MnNi (P4/mmm)
functional: revPBE
formation enthalpy: -0.19 eV/atom

rhombohedral Bi2Se3 (R-3m)
functional: PBEsol
formation enthalpy: -0.37 eV/atom
expt.: formation enthalpy = -139.6 kJ/mol (powder, 298 K, EMF of concentration cells)

MgS (F-43m)
functional: r2SCAN-L
formation enthalpy: -1.59 eV/atom
expt.: MgS (Fm-3m): formation enthalpy = -347 kJ/mol, or -1.8 eV/atom (298 K)

infinite-layer LaNiO2
functional: HSE06+D3
formation enthalpy: -2.54 eV/atom